Computed values

HISS+SOC run on alpha-GeTe, +2.25% shear strain between [0001] and [1-100] finished: calculated bandgap = 0.65 eV [lab value: unstrained GeTe (R3m): optical gap = 0.5 eV]
DFT-HSE06 run on MgZnO2 [P4/mmm], +1.5% uniaxial strain along [110] finished: calculated bandgap = 3.25 eV [lab value: MgZnO2 (alloy, P63mc): band gap = 4.5 eV (film)]
DD-RSH-CAM+SOC run on CsK2Au3Br6 [C2/m] finished: calculated bandgap = 6.63 eV
DFT-PBEsol run on Al₃PAs₂ [P3m1, trigonal], on the lattice of Al3PSb2 finished: calculated bandgap = 0.93 eV
WC run on Ni2PtAg3Bi6 [R-3], +1% biaxial strain in the (0001) plane finished: calculated bandgap = 0.00 eV
optB88-vdW run on CsAuPbTe₂ [Cmme, orthorhombic] finished: calculated bandgap = 0.43 eV
DFT-r2SCAN run on AgAlTe₂ [I4̄2d, tetragonal], at 4 GPa finished: calculated bandgap = 2.00 eV [lab value: AgAlTe2 (I-42d) at ambient pressure: band gap = 2.27 eV (300 K, room-temperature measurement quoted from Tell et al.)]
DFT-PBEsol run on CuAu-ordered Ga₀.₅Al₀.₅As [P4̄m2, tetragonal], -0.75% biaxial strain in the (100) plane finished: calculated bandgap = 0.95 eV